Simulation summary

Hf3 Mo1 N4 [Pm-3m] | r²SCAN | largest atomic magnetic moment: 1.04 Bohr magnetons | magnetic polarization J: 0.21 T | spin polarization ratio at the Fermi energy (absolute value): 21 % | energetic preference for ferromagnetism over the lowest-lying alternative ordering: 18 meV per magnetic atom
Ca3 Li1 S3 Si1 [I-43m] | r²SCAN | B0: 51 GPa
C1 Si1 [P63/mmc] | r²SCAN | volume: 10.5 Å3/atom [measured: C1 Si1 (R3m): volume = 10.36 Å³/atom (diffraction)]
orthorhombic Al2W3O12 | r²SCAN | B0: 54 GPa
Li3SbAs2O9 [P-3] | r2SCAN+rVV10, averaged at 300 K | mean hole effective mass mh*: 7.29 m_0
Au7 F48 Ru1 Sb7 Sn1 [P1] | HSE06 | computed band gap Eg: 2.28 eV
Ho3CoI3 [P21/m] | r²SCAN | density ρ: 7.16 g/cm^3 | E_compound − E_competing phases: -2 meV per atom | density of states at the Fermi level: 0.31 per eV per atom
In2 S1 [P63/mmc] | r2SCAN+rVV10 | density ρ: 5.76 g/cm^3 | cohesive energy Ec: 3.14 eV per atom | density of states at the Fermi level: 0.332 per eV per atom [measured: In2 S1 (phase not stated): density = 5.9 g/cm³]
Na2IrN [Cmcm] | r²SCAN | density ρ: 6.12 g/cm^3 | E_compound − E_competing phases: 68 meV per atom | cohesive energy Ec: 3.67 eV per atom
TaSe3 [P21/m] | r2SCAN+D4 | volume: 22.1 Å3/atom
Mo2 Ni3 Pd3 W1 (100) surface [Pbcm], no spin | r²SCAN | surface energy: 2.15 J m-2
Ra2PO2N2H [Pnma] | r2SCAN+D4 | magnetization M: 0.00 μB/atom
Ba5 Ge5 N2 [Imm2] | r2SCAN+rVV10 | E_f: -0.61 eV per atom
K2Zn(SO4)2·6H2O Tutton salt | an optimally tuned hybrid (PBE-based) | tuned amount of Fock exchange in the short range: 37.2 % | ⟨r²⟩ − ⟨r⟩² of the Wannier function used for tuning: 2.18 Å²
Ca1 Hg1 Mo2 O8 [P2/c] | HSE06 | computed band gap Eg: 3.18 eV
W9Ru2PtC8 [P-6m2] | r²SCAN | modulus of rigidity (G): 208 GPa | Young's modulus: 524 GPa